Compound & Space group & System & Method & Result & experiment \\
\hline
SiC & P-3m1 & - & HSE & atomic volume 10.5 Å3/atom & SiC (R3m): volume = 10.33 Å³/atom (diffraction) \\
W2Tc5Ge2 & P3m1 & - & GGA-PBEsol & magnetic moment per atom 0.00 Bohr magnetons per atom & - \\
CdGaF5 & C2/c & - & DD-r2SCANH with spin-orbit coupling & bandgap difference (lowest direct − fundamental, DD-r2SCANH) 0.00 eV & - \\
CoFeN2 & P-4m2 & - & r²SCAN & density 5.78 g/cm³; energy relative to competing phases 134 meV atom⁻¹; cohesive energy of the solid 4.73 eV per atom; D(EF) 0.51 per eV per atom & - \\
HfNbC2 & R-3m & (10-14) surface & r²SCAN & surface formation energy 1.67 J m⁻² & - \\
VNiAs & Pnma & - & r²SCAN & calculated E_gap 0.00 eV & - \\
KIrO2 & R-3m & - & r²SCAN & E_f -1.13 eV per atom & - \\
Ta3Be2GaC & F-43m & - & r²SCAN & modulus of elasticity in shear 149 GPa; elastic modulus (E) 358 GPa & - \\
Hg4MoO5 & P2/c & - & r2SCAN+rVV10 & lowest optical phonon frequency at Γ 16 cm⁻¹; highest zone-centre vibrational frequency including the LO shift 938 cm⁻¹ & - \\
CuBe18BSe20 & P2 & - & HSE & calculated E_gap 1.84 eV & - \\
MgPtTeO6 & P321 & - & r²SCAN & maximum directional lattice thermal conductivity at 300 K from the Boltzmann transport equation with r2SCAN 26.01 W m⁻¹ K⁻¹ & - \\
CuS(0001) surface & R-3m & - & r2SCAN+D4 & surface formation energy 0.22 J m⁻² & - \\
ZnTi4N5 & I4/m & - & r²SCAN & density 5.68 g/cm³; energy relative to competing phases 57 meV atom⁻¹; cohesive energy of the solid 5.96 eV per atom; D(EF) 0.27 per eV per atom & - \\
TlPbZrTaO6(010) surface & Pmn21 & - & r²SCAN & surface formation energy 0.97 J m⁻² & - \\
IrB & F-43m & - & HSEsol & calculated direct gap Eg^dir 0.53 eV; calculated Eg (with SOC) 0.00 eV; density 13.45 g/cm³; energy relative to competing phases 414 meV atom⁻¹ & - \\
Mg2HfIr2Cu & P4/mmm & (103) surface & r²SCAN & surface formation energy 1.62 J m⁻² & - \\
Tl3PbZrSe4I & P41 & - & HSE & calculated direct gap Eg^dir 1.91 eV; calculated Eg (with SOC) 1.42 eV & - \\
CsPt9AgGeSb2 & Amm2 & - & r²SCAN & electrical resistivity at 300 K 34.2 micro-ohm cm & - \\
ZrSiSe & P4/nmm & spin-orbit: if heavy & phonons alone in r2SCAN, at 300 K & phonon-limited electrical resistivity at 300 K (r2SCAN, including any spin-orbit correction) 20.27 micro-ohm cm; electron λ_mfp (300 K, r2SCAN, any SOC correction applied) 37.2 nm & - \\
NaAl2TaN4 & R-3m & - & r²SCAN & modulus of elasticity in shear 106 GPa; elastic modulus (E) 261 GPa & - \\
K2AgAuS2 & C2/m & - & r2SCANh & ε∞ 4.17; lowest optical phonon frequency at Γ 57 cm⁻¹; highest zone-centre vibrational frequency including the LO shift 352 cm⁻¹ & - \\
V5SiC2 & I4/mcm & - & r²SCAN & modulus of elasticity in shear 184 GPa; elastic modulus (E) 446 GPa & - \\
Nd2Zn6Ge3 & P-62m & - & r²SCAN & density 7.31 g/cm³; energy relative to competing phases -17 meV atom⁻¹; D(EF) 0.12 per eV per atom & - \\
TlAgBi2SnSe2S3 & R3m & - & r2SCAN+rVV10 & modulus of elasticity in shear 20 GPa; elastic modulus (E) 52 GPa & - \\